crystal & symmetry & case & functional & remark & result & experiment \\
\hline
Ca4P2O & I4/mmm & +1.5% biaxial strain in the (110) plane & PET-OMAD-S (machine-learned potential) & - & E$_{strained}$ − E$_{unstrained}$ 3.883 meV/atom; avg. in-plane stress (+ = tension) 1.907 GPa & - \\
monoclinic In$_{3}$Au$_{5}$S$_{4}$ (indium gold sulfide) & C2/m & - & DFT (PBE) & doubtful & average DOS within approximately ±0.4 eV of the Fermi level 0.152 states/eV per atom & - \\
monoclinic K$_{3}$TaNb$_{2}$O$_{9}$ (potassium tantalum niobium oxide) & Cm & - & MACE-MPA-0 (machine-learned potential) & - & volume 13.5 A^3/atom & - \\
CeO & Fm-3m & -1.5% biaxial strain in the (111) plane & SevenNet-0 (machine-learned potential) & - & volume 15.3 A^3/atom & - \\
monoclinic InGa$_{2}$AlO$_{6}$ (indium gallium aluminum oxide) & Cm & - & DFT (PBEsol) & - & m$_{e}$* 0.24 m0 & - \\
orthorhombic LaAlO$_{3}$ (lanthanum aluminum oxide) & Imma & - & DFT (PBEsol) & - & volume 10.8 A^3/atom & LaAlO3 (Pm-3m): volume 11.11 Å³/atom (diffraction) \\
natisite-type Li$_{2}$TiSiO$_{5}$ & - & +0.75% (001) biaxial strain & DFT (PBEsol) & - & lowest zone-center optical phonon frequency (negative if imaginary) -25.13 cm⁻¹; average electronic part of the relative permittivity 3.618; long-wavelength refractive index n$_{∞}$ averaged over polarisation directions 1.902; birefringence (n$_{e}$ − n$_{o}$) -0.060 & - \\
trigonal Cd$_{3}$HgS$_{4}$ (cadmium mercury sulfide) & P3m1 & - & DFT (r2SCAN) & - & m$_{e}$* 0.11 m0 & - \\
monoclinic Sr$_{6}$Pr$_{2}$Fe$_{4}$O$_{15}$ (strontium praseodymium iron oxide) & C2 & - & PBE+U & - & enthalpy of formation -2.72 eV/atom & - \\
tetragonal Gd-Fe-In compound Gd$_{2}$FeIn$_{8}$ & P4/mmm & - & PBE+U & - & volume 24.1 A^3/atom & - \\
trigonal V$_{2}$Pt$_{2}$SSe$_{7}$ & P3m1 & - & r2SCAN+rVV10 & - & calculated band gap 0.00 eV & - \\
trigonal Mn$_{3}$PtAu$_{2}$Sb$_{3}$ (manganese platinum gold antimonide) & P3m1 & - & DFT (PBE) & - & magnetic moment per atom 1.52 Bohr magnetons per atom & - \\
tetragonal AgGaO$_{2}$ (silver gallium oxide) & P4/mmm & - & optB86b-vdW+U & - & calculated band gap 0.00 eV & AgGaO2 (α, delafossite, R-3m): band gap 2.38 eV \\
CdSn$_{3}$O$_{4}$ (cadmium tin oxide) & - & 2D sheet, uniaxial ΔL/L$_{0}$ = -2% along the in-plane direction orthogonal to a shortest lattice vector & DFT (PBEsol) & - & average nearest-neighbour interatomic distance 2.199 Å; thickness d from the bottommost to the topmost atom 2.275 Å; minimum first-shell coordination distance d$_{min}$ of Cd 2.183 Å; longest Cd bond length in the first coordination shell 2.183 Å; in-plane lateral strain 0.019 % & - \\
tetragonal Sr-Sn-Bi compound SrSnBi$_{2}$ & I4/mmm & under uniaxial strain of +1.6% in the [110] direction & PET-OMAD-S (machine-learned potential) & - & volume 30.2 A^3/atom & - \\
tetragonal Th-Pd-Al compound ThPd$_{4}$Al$_{8}$ & I4/mmm & - & DFT (PBEsol) & - & average DOS within approximately ±0.4 eV of the Fermi level 0.343 states/eV per atom; Hill shear modulus 74.71 GPa; Hill-averaged Young's modulus 189.3 GPa; elastic stiffness constant C$_{11}$ 258.8 GPa; elastic stiffness constant C$_{12}$ 82.05 GPa; elastic stiffness constant C$_{13}$ 72.09 GPa & - \\
orthorhombic Ba$_{3}$ZrTi$_{2}$O$_{9}$ (barium zirconium titanium oxide) & Amm2 & - & DFT (r2SCAN) & - & calculated band gap 3.02 eV & - \\
tetragonal Sr$_{2}$PbTiO$_{6}$ (strontium lead titanium oxide) & P4mm & - & DFT (PBEsol) & - & enthalpy of formation -2.44 eV/atom & - \\
tetragonal Ga$_{4}$Al$_{2}$P$_{3}$Sb$_{3}$ & P-4m2 & under uniaxial strain of -2.4% in the [110] direction & DFT (PBE) & doubtful: the gap is so narrow that the bands may be inverted & harmonic average of the effective mass of holes over crystal directions 0.085 m0 & - \\
trigonal Sc$_{2}$AlN$_{3}$ (scandium aluminum nitride) & P-3m1 & - & DFT (PBE) & - & m$_{e}$* 0.30 m0 & - \\
half-Heusler DyPtBi & - & - & DFT (r2SCAN) & doubtful: the result may have an error that comes from the set-up or the analysis & average DOS within approximately ±0.2 eV of the Fermi level 2.547 states/eV per atom; mean magnitude of the group velocity on the Fermi surface 0.508 10⁵ m/s; spin polarisation near the Fermi level -93.97 % & - \\
trigonal Ge$_{2}$Sb$_{2}$Te$_{5}$ & - & under uniaxial strain of -1% in the [11-20] direction & rev-vdW-DF2 & - & volume 30.0 A^3/atom & - \\
ZrSn2S6 & C2/m & -2.25% biaxial strain in the (001) plane, other dimensions held & rev-vdW-DF2 & - & m$_{e}$* 0.65 m0 & - \\
sphalerite (ZnS) & - & -1% (001) biaxial strain & Stillinger-Weber (force field) & - & E$_{strained}$ − E$_{unstrained}$ 1.160 meV/atom; avg. in-plane stress (+ = tension) -0.984 GPa & - \\